First-principles data

When Cu (Fm-3m) is measured, the C44 is 75.7 GPa (single crystal, 298 K), the Poisson's ratio is 0.33 (polycrystal, cast), the longitudinal speed of sound is 5010 m/s (298 K, rolled), the transverse speed of sound is 2325 m/s (fcc) and the Debye temperature is 310 K (fcc, 298 K). Calculations on Cu in Fm-3m with r²SCAN yield an elastic constant C44 of 91.80 GPa, a Poisson's ratio (Hill average) of 0.342, a longitudinal speed of sound in a polycrystal of 5.105 km/s, a transverse speed of sound in a polycrystal of 2.499 km/s and an elastic Debye temperature of 371.0 K.

When Sb4S3Se3 (alloy, Pnma) is measured, the band gap is 1.33 eV (nanostructure, optical absorption). With HSE, we obtain for Sb4S3Se3 in P21/m (+1% biaxial strain in the (001) plane, other dimensions held) a calculated band gap of 1.4 eV.

Calculations on ZrRuC in P-62m (under biaxial strain of +2.4% in the (11-20) plane) with BLYP (remark: doubtful) yield an energy relative to the unstrained cell of 17.00 meV/atom.

With GGA-PBE, we obtain for NbTi3Si4 in Pmmm a volume of 15 Å³ per atom.

Calculations on a two-dimensional crystal of HfZrS4 (uniaxial ΔL/L_0 = +3% along the in-plane direction orthogonal to a shortest lattice vector) with optB88-vdW (remark: doubtful) yield a mean electron effective mass of 0.44 electron masses.

Calculations on W2SeTe3 in P-3m1 (P-3m1 chemical order, 20% hetero-pairs) with r2SCAN+rVV10 yield a mean electron effective mass of 0.50 electron masses.

Calculations on Ru2Rh in Cmcm with r²SCAN yield a longest distance from Rh to its first shell of neighbours of 2.735 Å.

Calculations on Ba2AgSb in Fm-3m with PBE+D3 (remark: doubtful; without LO-TO splitting) yield a highest zone-center phonon frequency of 109 cm⁻¹.

With PW91, we obtain for WMo2 in Fmmm a density of states within about 0.2 eV of the Fermi level of 0.556 states/eV per atom and a mean Fermi velocity of 7.548 10⁵ m/s.

With HSE, we obtain for Cs2CdPbBr6 in Fm-3m (biaxially strained by +2% in the (001) plane, cell otherwise fixed) a calculated smallest direct gap of 3.458 eV.

With GGA-PBE, we obtain for ReMoO6 in P2_1/m a lattice constant a of 6.601 Å, a lattice constant b of 5.364 Å, a lattice constant c of 6.603 Å, a density of 5.670 g/cm³, a mean distance to the nearest neighbour of 1.846 Å and a β of the conventional cell of 108.7 °.

With GGA-PBEsol, we obtain for FeCoNi in Amm2 a formation energy of 0.0 eV per atom.

With PET-OMat-S (machine-learned potential), we obtain for GeSiO4 in P2_1/c a volume of 8 Å³ per atom.

Calculations on Hf2ZrMoN4 in P-6m2 (P-6m2 chemical order, 14% hetero-pairs) with GGA-PBE (remark: doubtful: it includes the strain energy of another functional's geometry) yield an energy relative to the P3m1 order of 4.287 meV/atom.

With LDA, we obtain for ScBN2 in P-6m2 a lowest optical phonon at the zone centre (negative if imaginary) of -459.1 cm⁻¹.

With PBE+D3(BJ), we obtain for NaHZnSiO4 in P2_12_12_1 a hole mass (harmonic mean over directions) of 2.131 m_e.

Calculations on LuSc2N3 in Immm (+1.6% uniaxial strain along [001]) with GGA-PBE yield a lattice constant a of 3.247 Å, a lattice constant b of 4.598 Å, a lattice constant c of 9.922 Å, a density of 6.880 g/cm³, a mean distance to the nearest neighbour of 2.279 Å and a shortest distance from N to its first shell of neighbours of 2.269 Å.

Calculations on NbSSe in R3m with optB88-vdW yield a density of states within about 0.2 eV of the Fermi level of 0.950 states/eV per atom and a mean Fermi velocity of 2.106 10⁵ m/s.

With rev-vdW-DF2, we obtain for Sn2AsF in Pmn21 a formation energy of -0.8 eV per atom.

Calculations on a two-dimensional crystal of ZrSeTe with PW91 yield a work function of 5.0 eV.

Calculations on PbGeO2 in P4/nmm with rev-vdW-DF2 yield a mean electron effective mass of 0.33 electron masses.

Calculations on LiFeP2O7 in P2_1 (ε_[001] = -3%, uniaxial) with GGA-PBEsol (remark: not the ground state) yield a net magnetic moment of 0.5 μB per atom.

Calculations on B4N3Sb in C2/m with rVV10 yield a volume of 13 Å³ per atom.

Calculations on Mg2CdCo3O6 in R3 with GGA-PBEsol (remark: not the ground state) yield a density of states within about 0.4 eV of the Fermi level of 0.494 states/eV per atom, a spin polarisation near the Fermi level of -89.91 % and a largest spin moment on one atom of 2.335 μB.

Calculations on SnSiO4 in C2 (under biaxial strain of +2.4% in the (010) plane) with HSE06@PBE yield a calculated band gap of 4.0 eV.

With PET-OMat-S+D3(BJ) (machine-learned potential), we obtain for Bi3TeSe2 in P-3m1 (under biaxial strain of +1.5% in the (0001) plane) an energy relative to the unstrained cell of 1.725 meV/atom and a mean in-plane stress, positive in tension of 0.636 GPa.

Calculations on Al2TaNbO8 in Pnc2 with LDA (remark: doubtful) yield a mean electron effective mass of 0.96 electron masses.

Calculations on Al2Hf2O7 in C2/m with vdW-DF-C09 yield a volume of 12 Å³ per atom.

With r2SCAN+D3(BJ), we obtain for InGaSe2 in P-6m2 a bulk modulus of 32 GPa.

Calculations on NaNbS2 in P6_3/mmc with PET-MAD-S 1.6 (machine-learned potential) yield a lowest optical phonon at the zone centre (negative if imaginary) of 55.97 cm⁻¹.

Calculations on VWS2Se2 in P3m1 (in the TaWS2Se2 lattice) with r2SCAN+rVV10 yield a density of states within about 0.2 eV of the Fermi level of 0.120 states/eV per atom, a spin polarisation near the Fermi level of 13.83 % and a largest spin moment on one atom of 1.139 μB.

Calculations on Li2PbWO6 in P4/m with HSE yield a calculated smallest direct gap of 1.512 eV.